formula & symmetry & case & expt. & functional & remark & result \\
\hline
V2Nb3N5 & I4/mmm & - & - & GGA-PBEsol & - & mean density of states in a window of roughly ±0.2 eV centred on EF 0.675 states/eV per atom; spin polarization around the Fermi energy 17.56 %; largest on-site spin moment 0.693 μ_B \\
MoNb2TiN4 & P-3m1 & -0.5% biaxial strain in the (0001) plane & - & GGA-PBEsol & - & ε⊥ (normal to the (0001) plane) 0.233 % \\
W3CsO9 & P6/mmm & at 10 GPa & - & PET-OMat-S (machine-learned potential) & - & atomic volume 13.9 Å3/atom \\
hcp Rh & P63/mmc & - & - & PET-OMat-S (machine-learned potential) & without LO-TO splitting & highest optical phonon frequency at Γ 242 1/cm \\
InAg7O4 & C2/m & +2.25% biaxial strain in the (001) plane & - & GGA-PBEsol & doubtful: the average over energy may be far from the value at the Fermi level itself, and can even change the other way & mean density of states in a window of roughly ±0.4 eV centred on EF 0.096 states/eV per atom \\
Ga5VTi & Pmc21 & +2% biaxial strain in the (010) plane, other dimensions held & - & r²SCAN & - & mean density of states in a window of roughly ±0.4 eV centred on EF 0.453 states/eV per atom; energy relative to the unstrained structure 11.09 meV/atom; average in-plane normal stress (+ tensile, − compressive) 5.355 GPa \\
NaScF4 & R-3m & +0.8% uniaxial strain along [0001] & - & PET-MAD-S 1.6 (machine-learned potential) & - & energy relative to the unstrained structure 0.192 meV/atom; axial stress under uniaxial loading (tensile positive) 0.625 GPa \\
CdPbSe2 & Cm & - & - & GGA-PBEsol & doubtful & me* 0.66 m₀ \\
HgRbBr3 & Pm-3m & - & - & TPSS & - & computed VBM–CBM gap 0.00 eV \\
Pb5Ge11 & P3m1 & +3% biaxial strain in the (0001) plane & - & PET-OMat-S (machine-learned potential) & - & atomic volume 31.2 Å3/atom \\
Si4GeSn3 & P2 & -1% biaxial strain in the (001) plane & - & r²SCAN & - & unit-cell parameter a 5.808 angstrom; unit-cell parameter b 5.863 angstrom; lattice parameter c 5.926 angstrom; density ρ 4.453 g/cm3; average nearest-neighbor distance ⟨dNN⟩ 2.478 angstrom; shortest Sn–neighbor distance in the first coordination shell 2.571 angstrom \\
2H-SiC & - & started as wurtzite & - & r2SCAN+rVV10 & doubtful: it includes the strain energy of another functional's geometry & energy relative to the P3m1 phase 4.06 meV/atom \\
MoTi3S8 & P-6m2 & - & - & vdW-DF-cx & doubtful & mean density of states in a window of roughly ±0.4 eV centred on EF 0.270 states/eV per atom \\
AlBNAs & Pmm2 & - & - & GGA-PBEsol & - & min. optical phonon freq. at Γ (imag. as negative) 186.1 1/cm \\
MnSc2S4Cl2 & I4/mmm & +0.75% shear strain between [110] and [001] & - & r2SCAN+rVV10 & - & mean density of states in a window of roughly ±0.2 eV centred on EF 0.572 states/eV per atom; largest on-site spin moment 3.653 μ_B \\
ordered Sn0.2Si0.8C & I-4m2 & +0.75% biaxial strain in the (100) plane & - & PET-MAD-S 1.6 (machine-learned potential) & - & energy relative to the unstrained structure 1.888 meV/atom; average in-plane normal stress (+ tensile, − compressive) 3.532 GPa \\
MoTa & R-3m & - & - & r²SCAN & - & atomic volume 16.7 Å3/atom \\
SnZnO3 & Cm & - & - & SevenNet-l3i5 (machine-learned potential) & - & atomic volume 13.2 Å3/atom \\
ordered CaZr0.5Ti0.5O3 & I4/m & - & - & GGA-PBE & - & computed VBM–CBM gap 2.84 eV \\
Cu & Im-3m & at 9 GPa & Cu (Fm-3m) at ambient pressure: volume 11.81 Å³/atom (diffraction) & ADP (force field) & - & atomic volume 11.1 Å3/atom \\
ordered Ta0.2Nb0.8N & Amm2 & - & - & r²SCAN & - & longest N–X distance (X = first-shell neighbor) 2.250 angstrom \\
AgLi2Cl3 & Immm & - & - & r2SCAN+D3(BJ) & - & me* 0.46 m₀ \\
Ag3Sb & P-6m2 & -1% biaxial strain in the (0001) plane & unstrained Ag3Sb (Pmm2): volume 18.93 Å³/atom (diffraction) & vdW-DF2 & - & atomic volume 23.4 Å3/atom \\
InN & - & +3% biaxial strain in the (0001) plane & - & PET-OMat-S+D3(BJ) (machine-learned potential) & - & energy relative to the unstrained structure 20.02 meV/atom; average in-plane normal stress (+ tensile, − compressive) 6.542 GPa \\